DFT results

AgCu (Pm-3m); LAK; V/N: 15.8 Å³ per atom
NaP3 (I4/mcm); r2SCAN; V/N: 25.8 Å³ per atom
S (elemental sulfur) (C2221); r²SCAN+D3(BJ); V/N: 25.0 Å³ per atom; vs experiment: S (Fddd): volume = 25.32 Å³/atom (diffraction)
TiN (P-6m2); PBEsol; V/N: 9.6 Å³ per atom; vs experiment: TiN (Fm-3m): volume = 9.49 Å³/atom (diffraction)
AuS2Br (C2221); r²SCAN+D4; V/N: 26.4 Å³ per atom
SnGe7C2 (I-4m2); vdW-DF-cx; V/N: 19.6 Å³ per atom
NiGe2 (nickel digermanide) (Pnnm); HSE06; V/N: 15.2 Å³ per atom
eta-AuSn4 (Ccce), (010) plane strained biaxially by -1.6%; HISS+SOC; V/N: 24.6 Å³ per atom; vs experiment: unstrained AuSn4 (Aea2): volume = 24.84 Å³/atom (diffraction)
Ba3SrAsSbBr2 (Pm); PBEsol; V/N: 37.6 Å³ per atom
Ga3In2Bi5 (I-4m2), (100) plane strained biaxially by +0.8%; PBEsol; V/N: 34.5 Å³ per atom
MgTiTeO6 (P312); HSEsol; V/N: 10.9 Å³ per atom
L12 CrNi3 (Pm-3m); WC; V/N: 10.8 Å³ per atom
RuB (Immm); LDA; V/N: 10.0 Å³ per atom
Rh3In (Pm-3m); HSE06; V/N: 14.9 Å³ per atom
alpha-stannous sulfide (Pnma), at a pressure of 2 GPa; optB88-vdW; V/N: 23.8 Å³ per atom; vs experiment: SnS (Pnma) at ambient pressure: volume = 24.54 Å³/atom (diffraction)
Ba2F2ClBr (P4mm); PET-MAD-S 1.6 (machine-learned potential); V/N: 24.5 Å³ per atom
Al4GaP3Se3 (Pmm2); r²SCAN+D3(BJ)-ATM; V/N: 22.2 Å³ per atom
Cs2PbS2O8 (R-3m); r2SCAN; V/N: 16.8 Å³ per atom
PdPtNi2 (P4/mmm); r2SCAN; V/N: 13.0 Å³ per atom
CsK2F3 (P-3m1); r2SCAN; V/N: 21.4 Å³ per atom
Sc3InN4 (Pm-3m), -2% [111] uniaxial strain; r2SCAN; V/N: 11.7 Å³ per atom
Nb2Cr (I4/mcm); PBEsol; V/N: 16.0 Å³ per atom
W2IrPt (Pmmm); WC; V/N: 15.0 Å³ per atom
Mg3V2O8 (magnesium orthovanadate) (Cmce), (100) plane strained biaxially by +0.5%; PBEsol; V/N: 11.1 Å³ per atom